chalcopyrite MgSiN2 (space group I-42d) by PBEsol -> calculated band gap 3.36 eV; vs measured: MgSiN2 (wurtzite-type superstructure, orthorhombic, Pna21): band gap = 5.6 eV (powder, X-ray absorption and emission spectroscopy)
Pb3S2Se (space group Cmcm) by M08-HX -> calculated smallest direct gap 3.224 eV